Melting point: calculated and measured

### Mg2Pb (Fm-3m)
| source | value | notes |
|---|---|---|
| expt. | 550 °C, or 823 K | cubic |
| expt. | 551 °C, or 824 K | - |
| expt. | 549 °C, or 822 K | antifluorite, congruent |
| r²SCAN | 879.5 K | calculated |

### CsCl-type MgHg
| source | value | notes |
|---|---|---|
| expt. | 897 K | polycrystal, heating and cooling curves |
| expt. | 627 °C, or 900 K | - |
| expt. | 630 °C, or 903 K | congruent, approximate, thermal analysis |
| PET-MAD corrected by r2SCAN, by thermodynamic integration | 726 K | calculated |

### B1 NaCl
| source | value | notes |
|---|---|---|
| expt. | 1074 K | CRC Handbook value |
| r²SCAN | 1044 K | calculated |

### matlockite-type SrFCl (P4/nmm)
| source | value | notes |
|---|---|---|
| expt. | 1235 K | PbFCl type |
| expt. | 960 °C, or 1233 K | - |
| r²SCAN | 1128 K | calculated |